First-principles data

Ni7PtSn8 (space group P-3m1), -0.75% [1-100] uniaxial strain
functional: CHGNet 0.3.0 (machine-learned potential)
cell volume per atom: 17.9 Å3/atom

B5PN2Sb2 (space group Imm2)
functional: BLYP
cell volume per atom: 12.3 Å3/atom

BaSb (space group Fm-3m)
functional: r²SCAN
cell volume per atom: 44.5 Å3/atom

wurtzite-stannite Cu2CdGeS4, -0.8% [001] uniaxial strain
functional: r²SCAN
cell volume per atom: 19.7 Å3/atom
lab value: unstrained Cu2CdGeS4 (Pmn21): volume 19.85 Å³/atom (diffraction)

K3Au2Br5 (space group I4/mmm)
functional: r²SCAN
cell volume per atom: 30.2 Å3/atom

Sc6MgZnO2 (space group Fm-3m), -0.8% biaxial strain parallel to (110)
functional: r2SCAN+D3(BJ)
cell volume per atom: 16.7 Å3/atom

Mn7Pt (space group P4/mmm)
functional: SevenNet-0 (machine-learned potential)
remark: not the ground state
cell volume per atom: 11.3 Å3/atom

Cd2GeSiP4 (space group I-4)
functional: r²SCAN
cell volume per atom: 21.8 Å3/atom